{"formula": "CaSn2Te3", "sg": "Immm", "xc": "r2SCAN", "remark": "doubtful", "CBM effective mass [m₀]": 0.13}
{"formula": "SnBaF4", "sg": "#38", "xc": "SG4", "minimum optical phonon frequency ω_min at the Γ point (imaginary modes negative) [cm⁻¹]": 91.73, "mean electronic dielectric constant ε∞": 2.811, "orientationally averaged refractive index in the long-wavelength limit": 1.677}
{"formula": "Mg2Si2Bi3Sb", "sg": "C2", "xc": "HSE06", "calculated E_gap [eV]": 0.51}
{"formula": "ordered NaAl0.5Ga0.5Te2", "sg": "#121", "xc": "r2SCAN", "minimum optical phonon frequency ω_min at the Γ point (imaginary modes negative) [cm⁻¹]": 54.17}
{"formula": "SiS2", "sg": "#136", "xc": "r2SCAN", "average volume per atom [Å³/atom]": 17.8, "experiment": "SiS2 (I-42d): volume = 21.34 Å³/atom (diffraction)"}
{"formula": "RbNaZn2P2", "sg": "P-3m1", "xc": "PBEsol", "CBM effective mass [m₀]": 0.14}
{"formula": "Rb2SeCl6", "sg": "#225", "xc": "PBEsol", "K0 [GPa]": 14}
{"formula": "PbO", "sg": "#31", "xc": "DD-r2SCANH", "calculated E_gap [eV]": 2.80, "experiment": "PbO (phase not stated): band gap = 1.9 eV (298 K)"}
{"formula": "Tl2H2I3Br", "sg": "#42", "xc": "TPSS", "average volume per atom [Å³/atom]": 34.0}
{"formula": "ordered In0.75Ga0.25Se0.5S0.5", "sg": "#8", "case": "6 GPa", "xc": "LDA", "average volume per atom [Å³/atom]": 20.3}
{"formula": "AlIr2Sr2Si", "sg": "#99", "xc": "r2SCAN", "mean density of states in a window of roughly ±0.4 eV centred on EF [states/eV per atom]": 0.458}
{"formula": "CoReB2", "sg": "#38", "xc": "MACE-MPA-0 (machine-learned potential)", "Hill-averaged shear modulus GH [GPa]": 106.8, "E_VRH [GPa]": 290.1, "Poisson's ratio (Hill)": 0.358, "longitudinal sound speed in the polycrystalline material [km s⁻¹]": 6.281, "vt (polycrystal) [km s⁻¹]": 2.953, "Debye temperature derived from elastic moduli [K]": 475.0}